Computed values

Cs2AgBiBr6 double perovskite, (001) in-plane biaxial strain of +2.4%, no out-of-plane cell relaxation
functional: HSE06@PBE
theoretical minimum direct band gap: 3.214 eV
experimental value: Cs2AgBiBr6 (Fm-3m): smallest direct gap = 2.5 eV (film, optical absorption)

Ca2VO4 (I4/mmm, #139)
functional: DFT-PBEsol
mean atomic volume: 11.6 Å3/atom

CeRuCr (Imma, #74)
functional: DFT (LDA)
remark: not the ground state; doubtful
average DOS within approximately ±0.2 eV of the Fermi level: 1.439 states/eV per atom

P (P2/m, #10)
functional: r2SCAN+D3(BJ)
bulk elastic modulus: 34 GPa
experimental value: P (red): bulk modulus = 10.9 GPa (298 K)

MgScIr4 (F-43m, #216), -1% axial strain in the [111] direction
functional: PET-OMat-S (machine-learned potential)
total energy per atom referenced to zero strain: 1.516 meV/atom
tension-positive uniaxial stress: -2.913 GPa

TiVFeCo (F-43m, #216)
functional: MACE-MPA-0 (machine-learned potential)
remark: without LO-TO splitting
ω_max(Γ): 258 cm-1

γ''-NbNi3 (I4/mmm, #139), +1% axial strain in the [001] direction
functional: PET-OMat-S (machine-learned potential)
mean atomic volume: 12.4 Å3/atom
experimental value: unstrained NbNi3 (I4/mmm): volume = 12.14 Å³/atom (diffraction)

GdCuSi (P63/mmc, #194), (10-10)-plane biaxial strain: -1.5%
functional: DFT-PBEsol
net spin moment: 2.36 μB/atom
experimental value: unstrained GdCuSi (AlB2 type, P6/mmm): saturation moment per atom = 2.3 μB

Zr2Ir3CuSi4 (P-4m2, #115), (001)-plane biaxial strain: +3%
functional: DFT-r2SCAN
remark: doubtful
total energy per atom referenced to zero strain: 9.414 meV/atom

LaMn2GeSi (I4mm, #107), ↑↓↑↓ spin stacking of (001) planes
functional: PBEsol+SOC
average DOS within approximately ±0.4 eV of the Fermi level: 0.671 states/eV per atom
maximum spin magnetic moment on a single atom: 1.968 Bohr magnetons
maximum magnitude of the site-projected orbital moment: 0.026 Bohr magnetons
E − EFM (FM-initialized reference): -6.11 meV per Mn atom

Pd5GeP (P4/mmm, #123)
functional: DFT-PBEsol
lowest optical-branch frequency at the BZ center (negative for an imaginary mode): 80.62 cm-1

ZrPtNi3Pd (Cc)
functional: DFT-PBEsol
average DOS within approximately ±0.4 eV of the Fermi level: 1.051 states/eV per atom
energy relative to the R3m ordering: -3.320 meV/atom

TiIrCoCu (F-43m, #216)
functional: PBEsol+SOC
average DOS within approximately ±0.2 eV of the Fermi level: 1.137 states/eV per atom
maximum spin magnetic moment on a single atom: 0.630 Bohr magnetons
maximum magnitude of the site-projected orbital moment: 0.046 Bohr magnetons

RbAlSbH (P63mc)
functional: DFT (LDA)
directional harmonic mean hole mass ⟨1/mh*⟩⁻¹: 0.271 m_0

SnGe3S2TeSe (Cm, #8), external pressure of 1.5 GPa
functional: DFT-HSE06
theoretical band gap: 0.16 eV

RhCo6Pt (P-6m2)
functional: DFT (LDA)
lowest optical-branch frequency at the BZ center (negative for an imaginary mode): 103.3 cm-1